DFT results

Q: What does r2SCAN give for FeCoCaGe2 (I-4m2, #119) (remark: doubtful)?
A: The volume is 17 Å³ per atom.

Q: What does MN12-SX give for YbCo2Ga2 (I4/mmm)?
A: The density of states within about 0.2 eV of the Fermi level is 0.440 states/eV per atom.

Q: What does PBE0-1/3 give for SrBiFeNbO6 (R3)?
A: The largest spin moment on one atom is 3.706 μB.

In the lab, Cr2Nb (C15, Fd-3m) at ambient pressure shows a density of 7.7 g/cm³ (298 K). In the lab, Cr2Nb (MgCu2 type, Fd-3m) at ambient pressure shows a = 6.95 Å.
Task: estimate the r2SCAN result for cubic Laves phase Cr2Nb (at 3 GPa).
Answer: lattice constant a 6.870 Å, density 8.067 g/cm³, mean distance to the nearest neighbour 2.569 Å, shortest distance from Nb to its first shell of neighbours 2.848 Å, longest distance from Nb to its first shell of neighbours 2.975 Å and change in volume -1.183 %

Task: estimate the WC result for A15 triniobium aluminide (Pm-3n, #223) (at 3 GPa).
Answer: volume 17 Å³ per atom

Task: estimate the r2SCAN result for VTiGe4 (F222, #22) (+0.8% biaxial strain parallel to (001)).
Answer: calculated band gap 0.0 eV

Task: estimate the r2SCAN result for Fe13Ge3 (Pm-3m, #221) (uniaxially strained by -3% along [111]).
Answer: density of states within about 0.4 eV of the Fermi level 0.658 states/eV per atom, spin polarisation near the Fermi level -40.27 % and largest spin moment on one atom 2.727 μB

Task: estimate the TM result for TiCu3Al8 (C222) (at 3 GPa).
Answer: density of states within about 0.4 eV of the Fermi level 0.397 states/eV per atom

Q: What does PBEsol give for Zn2HgCd2Te5 (I-4m2, #119)?
A: The elastic constant C13 is 37.91 GPa, the elastic constant C33 is 59.68 GPa, the elastic constant C44 is 22.59 GPa, the Poisson's ratio (Hill average) is 0.333, the longitudinal speed of sound in a polycrystal is 3.282 km/s and the transverse speed of sound in a polycrystal is 1.644 km/s.

Task: estimate the r2SCAN result for C24H12Cl4N4O2S8 (P-1, #2).
Answer: density of states within about 0.4 eV of the Fermi level 0.078 states/eV per atom

Q: What does TPSS give for Ni3Ti5 (P4/mmm, #123) (+2.4% biaxial strain parallel to (001))?
A: The density of states within about 0.2 eV of the Fermi level is 1.082 states/eV per atom.

Q: What does M08-HX give for Hg3MgS2Se2 (R3m, #160)?
A: The calculated band gap is 2.8 eV.

Q: What does MS-PBEl give for Sn4AuCo2 (R-3m, #166) (at 2.5 GPa)?
A: The density of states within about 0.2 eV of the Fermi level is 0.468 states/eV per atom.

Q: What does r2SCANh give for VHfBr6 (P-31m, #162) (up-up-down spin configuration)?
A: The calculated band gap is 2.2 eV.

Task: estimate the PBEsol result for Au2Zr3 (I4/mmm, #139).
Answer: density of states within about 0.2 eV of the Fermi level 0.960 states/eV per atom, shear modulus (Hill average) 54.10 GPa, Young's modulus (Hill average) 141.9 GPa, elastic constant C11 169.4 GPa, elastic constant C12 109.9 GPa and elastic constant C13 100.0 GPa

Q: What does vdW-DF2 give for Cu2Rb2STe (Amm2, #38) (remark: doubtful: it includes the strain energy of another functional's geometry)?
A: The energy of formation is -0.8 eV per atom.

Q: What does HISS give for triuranium octaoxide (Cmmm, #65) (+0.75% biaxial strain parallel to (010))?
A: The largest spin moment on one atom is 0.853 μB.

Q: What does HSE12s give for CuMgSTe (P4/mmm, #123) (at 4.5 GPa)?
A: The calculated band gap is 0.0 eV.

Task: estimate the LDA result for TiHf3O2 (C2/m, #12) (constrained to the Hf3ZrO2 lattice).
Answer: density of states within about 0.4 eV of the Fermi level 0.478 states/eV per atom

Task: estimate the PET-OMAD-S (machine-learned potential) result for SnZrSi6C4Ge4 (Amm2, #38) (remark: without LO-TO splitting).
Answer: top optical phonon 786 cm⁻¹

Task: estimate the HSE06 result for delafossite cuprous aluminate (R-3m, #166).
Answer: calculated band gap 3.5 eV

Task: estimate the PBEsol result for AlRuKH6 (P312, #149).
Answer: mean electron mass 0.89 electron masses

As measured, unstrained GdNbO4 (monoclinic fergusonite, C2/c) has a band gap of 4.93 eV (powder, UV-vis diffuse reflectance).
Q: What does HSE06 give for M-gadolinium niobate (uniaxially strained by -1% along [010]) (remark: doubtful: the k-points may have missed a band edge, or a crossing of bands)?
A: The calculated band gap is 5.1 eV.

Task: estimate the WC result for NiMoSb2 (P63/mmc).
Answer: density of states within about 0.2 eV of the Fermi level 0.481 states/eV per atom

Task: estimate the vdW-DF-cx result for iron palladium (Pm-3m, #221) (remark: not the ground state).
Answer: density of states within about 0.2 eV of the Fermi level 1.479 states/eV per atom, mean Fermi velocity 2.770 10⁵ m/s, spin polarisation near the Fermi level -84.68 %, elastic constant C11 126.7 GPa, elastic constant C12 204.1 GPa and elastic constant C44 80.47 GPa

Q: What does PET-OMAD-S (machine-learned potential) give for AgZnAlSe3 (Cc)?
A: The volume is 24 Å³ per atom.

Q: What does PET-MAD-S 1.6 (machine-learned potential) give for Sc2GaAl3 (R-3m)?
A: The volume is 17 Å³ per atom.

Task: estimate the HSE06 result for Ca3GeO5 (P-43m) (-0.5% biaxial strain in the (001) plane).
Answer: calculated band gap 4.1 eV

Q: What does r2SCAN give for Ni2VZrGe4 (P4mm, #99)?
A: The density of states within about 0.2 eV of the Fermi level is 0.464 states/eV per atom, the spin polarisation near the Fermi level is -30.81 % and the largest spin moment on one atom is 0.965 μB.

Q: What does GLLB-SC give for MgHCl (P63/mmc)?
A: The hole mass (harmonic mean over directions) is 1.112 m_e.

As measured, unstrained In2O3 (corundum (α), R-3c) has an optical gap of 3.7 eV.
Q: What does PBEsol give for corundum-type indium(III) oxide (R-3c, #167) (+6.75% shear, axes [1-100] and [11-20])?
A: The calculated band gap is 1.0 eV.

Q: What does HSE06 give for MnGeO2 (Cmc21, #36)?
A: The calculated band gap is 2.5 eV.